DFT results

MnZn3Te2Se2 (space group Cmm2) by DFT-r2SCAN (remark: not the ground state) => mean electron effective mass 0.16 electron masses
TiZn₂O₄ (space group P4₃22, no. 95), (001) plane strained biaxially by -1.5% by DFT-r2SCAN => energy relative to the unstrained cell 3.120 meV/atom, mean in-plane stress, positive in tension -3.098 GPa
Pt₈VNb₃ (space group Immm, no. 71) by DFT-HSE06 => volume 16 Å³ per atom
Ni₃RuCaO₈ (space group R3̄m, no. 166), at the lattice parameters of BaRuNi₃O₈ by DFT-r2SCAN => largest spin moment on one atom 1.957 μB
Ni3AuInBi (space group P-6m2) by DFT-r2SCAN => formation energy 0.3 eV per atom
SnNi₃Y₂Ge₄ (space group P4̄m2, no. 115), at the lattice parameters of Y₂Ni₃AlGe₄ by DFT-HSE06 => density of states within about 0.2 eV of the Fermi level 0.246 states/eV per atom
C₆H₁₈N₈O₆Se₂ (space group P1̄, no. 2) by rVV10 (remark: without LO-TO splitting) => highest zone-center phonon frequency 3433 cm⁻¹
ordered Hf₀.₇₅Zr₀.₂₅S₂ (space group R3̄m, no. 166), uniaxial strain ∥ [11̄00]: +3.6%, transverse dimensions constant by SevenNet-l3i5+D3(BJ) (machine-learned potential) => energy relative to the unstrained cell 10.89 meV/atom, uniaxial stress, positive in tension 4.284 GPa
Al₃Ga₄P₆As (space group R3m, no. 160), (101̄0) plane strained biaxially by -1% by DFT-HSE06 => theoretical smallest direct gap 2.442 eV
MoCr4Al (space group F-43m), +0.75% uniaxial strain along [110] by MS1 => volume 13 Å³ per atom
LaVO4 (space group I41/a) by DFT-PBEsol => bulk modulus 136 GPa [experiment: LaVO4 (P21/c): bulk modulus = 106 GPa (equation of state)]
V₂S₅ (space group Pmmn, no. 59) by B3PW91 => onset of strong absorption (10 per μm) 1.934 eV, reflectance at 589 nm 40.03 %, refractive index at 589 nm 4.045, extinction coefficient at 589 nm 1.236, refractive index at 193 nm 1.288, extinction coefficient at 193 nm 1.783